Simulation summary

crystal; space group; case; functional; result; experimental value
Li₂OsFeN₆; R3̄; -; GGA-PBE; "unit-cell parameter a 5.182 Å; c lattice constant 12.42 Å; density 5.933 g/cm3; ⟨dNN⟩ 1.913 Å; smallest first-neighbour distance of osmium 1.940 Å; maximum distance from Os to its first-shell neighbors 1.940 Å"; -
ZrTaW₄N₆; P3m1; (0001) plane strained biaxially by +1.5%; r²SCAN; calculated Eg 0.00 eV; -
ThPt₅; P6/mmm; -; GGA-PBEsol; lowest optical phonon frequency at Γ (imaginary shown as negative) -27.58 cm^-1; -
Mg₆VO₈; I4/mmm; -; PBE+U; "unit-cell parameter a 6.027 Å; c lattice constant 8.436 Å"; -
15R-ZnS; -; uniaxially strained by -3.6% along [112̄0]; GGA-PBE; calculated Eg 2.12 eV; unstrained ZnS (phase not stated): band gap 3.6 eV (300 K)
InBr; Cmcm; -; HSE06@PBE; calculated direct gap Eg,dir 1.909 eV; smallest direct gap 2.33 eV (2 K, polarised reflection)
TiTaWCo9; P4mm; -; EAM (force field); bulk modulus K 188 GPa; -
BaZnVO₄; I4mm; -; LDA; volume 13.4 Å3/atom; -